[DFT (r2SCAN)] Y-Sc-Au compound YScAu (P6̄2m): nearest-neighbour Sc–Au distance = 2.72 angstrom, nearest-neighbour Y–Au distance = 2.94 angstrom
[DFT (r2SCAN)] Ca-Ni-Ru-Sn compound Ca₂NiRuSn₄ (Amm2): second-order elastic constant C44 = 39.1 GPa, second-order elastic constant C55 = 43.4 GPa, second-order elastic constant C66 = 69.0 GPa
[DFT (r2SCAN)] zirconium selenide Zr₂Se₃ (P3̄1c): mean Bader basin volume V_Bader of Zr = 14.4 Å3, mean Bader basin volume V_Bader of Se = 30.0 Å3
[DFT (r2SCAN)] Zr-Pt-Ga compound ZrPt₅Ga (P4/mmm) (remark: metallic, and in good metals electrons carry most of the heat): bulk/shear modulus ratio = 2.38, longitudinal wave velocity = 4.48 km/s, transverse sound velocity = 2.33 km/s, mean acoustic wave velocity = 2.60 km/s, TD = 305 K, minimum lattice thermal conductivity = 0.79 W/m-K
[r²SCAN+U] brackebuschite (Pb₂MnV₂O₈(OH)): average volume per atom = 13.0 Å3/atom; vs expt.: volume 12.91 Å³/atom (293 K, diffraction)
[DFT (r2SCAN)] Sc₂O₂(SeO₃) (P2₁/c): second-order elastic constant C46 = -3.7 GPa
[hybrid DFT (HSE06)] KScCrBr6 (C2/c): calculated band-gap energy = 2.89 eV
[r²SCAN+rVV10] rubidium thallium technetium bromide RbTlTcBr₆ (C2/c): conduction-band effective mass = 13.00 m₀
[hybrid DFT (HSE06)] Rb4Y3USe8 (R-3m): calculated band-gap energy = 1.10 eV
[r²SCAN+rVV10 shifted to the HSE06 gap] Ge₃Se₂I₂ (C2/m): calculated absorption onset energy minus bandgap = 0.10 eV, direct absorption edge (α = 10 μm⁻¹) = 1.62 eV, α_direct at λ = 589 nm = 29 per μm, η_max of an ideal 0.5 μm thick solar cell (direct transitions only) = 30.2 %
[DFT (r2SCAN)] Cr-Co-Ni compound CrCo₂Ni₉ (P4/mmm): imaginary part of the interband dielectric function at 0.5 eV = 74, imaginary part of the interband dielectric function at 0.75 eV = 79, imaginary part of the interband dielectric function at 1 eV = 59, imaginary part of the interband dielectric function at 1.25 eV = 51, imaginary part of the interband dielectric function at 1.5 eV = 39, imaginary part of the interband dielectric function at 2 eV = 25
[DFT (r2SCAN)] titanium niobium molybdenum boride Ti₃Nb₂MoB₄ (Amm2): bulk modulus B = 227 GPa
[DFT (r2SCAN)] lanthanum nickel antimonide LaNiSb₂ (I4/mmm), 121Sb Mössbauer spectroscopy: site-averaged isomer shift δIS (rel. to InSb) = 0.18 mm/s
[DFT (r2SCAN)] Rb2NaGdF6 (Fm-3m): VBM offset between the two spin channels = 0.89 eV, opposite-spin conduction band edge above the CBM = 0.21 eV
[r²SCAN+rVV10] rubidium potassium neptunium sulfide RbK₂NpS₄ (P2/m): calculated Eg^dir = 0.91 eV, calculated SOC-corrected band gap = 0.77 eV
[r²SCAN+U] strontium iron fluoride SrFeF₅ (P2₁/c): largest magnetic moment from the spin density integrated over an atomic sphere = 4.03 μ_B, average spin splitting within 1 eV below the valence band maximum = 0.004 eV, splitting between spin-up and spin-down bands averaged over the bottom 1 eV of empty states = 0.001 eV
[r²SCAN+U] lithium aluminum vanadium fluoride LiAlVF₆ (P3̄1c): paramagnetic Curie temperature θp = -3.8 K
[GW (G₀W₀@r²SCAN)] B₂S₂O₉ (C2): calculated Eg^dir = 11.22 eV, quasiparticle weight at the valence band maximum = 0.82, quasiparticle residue at the bottom of the conduction band = 0.86
[DFT (r2SCAN)] CuAu2Sn4 (C2/m): Sn 5p electron count per atom (filled states) = 2.6, EF-referenced center of mass of the occupied Sn 5p partial DOS = -3.54 eV
[DFT (r2SCAN)] La-Au-Zn compound La₃Au₂Zn (P4/mmm): average La Bader charge = 1.38 e, average Au Bader charge = -1.50 e, average Zn Bader charge = -1.12 e
[DFT (r2SCAN)] Ni-Ga-Sn compound Ni₄GaSn (Pmc2₁): color coordinate L* = 78, CIE a* = 1, b* value = 11, chroma C* = 11
[DFT (r2SCAN)] cerium tin hydride Ce₂SnH₂ (I4/mmm): average Ce Bader charge = 1.42 e, average Sn Bader charge = -1.45 e, average H Bader charge = -0.69 e
[DFT (r2SCAN)] Y-Sc compound Y₂Sc (I4/mmm): unscreened Drude plasma frequency ħω_p = 2.69 eV, minimum unscreened ħω_p over polarizations = 1.57 eV, lowest plasmon energy ħω_pl = 12.46 eV, LSPR quality factor −ε′/ε″ (λ = 633 nm) = 0.03, solar absorptance of an opaque sample = 48 %, T_vis of a 10 nm film = 32 %
[DFT (r2SCAN)] Y-Sc-Ni compound YSc₄Ni₅ (P4/mmm): imaginary part of the interband dielectric function at 3 eV = 12, imaginary part of the interband dielectric function at 5 eV = 11
[DFT (r2SCAN)] CsLiSnO3 (P21/m): electron DOS mass mde = 0.43 m₀, Nc at 300 K = 7e+18 per cm³, energy separation between the two lowest conduction bands = 1.61 eV, hole eff. mass = 3.8 m₀, hole density-of-states effective mass = 8.5 m₀, effective density of states for holes at T = 300 K = 6.2e+20 per cm³
[DFT (r2SCAN)] Ba-Zn-In-Al compound Ba₂Zn₄InAl₃ (P4̄m2): In 5p electron count per atom (filled states) = 2.8, EF-referenced center of mass of the occupied In 5p partial DOS = -2.50 eV, Al 3p electron count per atom (filled states) = 3.0, EF-referenced center of mass of the occupied Al 3p partial DOS = -2.07 eV
[DFT (r2SCAN)] ZnGa12Al6 (R-3): mean Bader basin volume V_Bader of Zn = 15.4 Å3, mean Bader basin volume V_Bader of Ga = 19.7 Å3, mean Bader basin volume V_Bader of Al = 14.2 Å3
[r²SCAN+rVV10] InAsS₃ (Pnma): average In Bader charge = 1.42 e, average As Bader charge = 0.90 e, average S Bader charge = -0.78 e
[DFT (r2SCAN)] Co-Ag-Zn compound CoAgZn₆ (P4/mmm): mean Bader basin volume V_Bader of Co = 13.3 Å3, mean Bader basin volume V_Bader of Ag = 17.3 Å3, mean Bader basin volume V_Bader of Zn = 13.2 Å3
[DFT (r2SCAN)] TiPd5Cu2 (Pbam): DOS(EF) = 0.36 per eV per atom
[hybrid DFT (HSE06)] rubidium zinc iron oxide Rb₆ZnFeO₅ (Cm): calculated Eg^dir = 2.32 eV
[DFT (r2SCAN)] Y-Sn compound Y₃Sn₄ (Cmcm): mean interband ε″ (800–2500 nm) = 30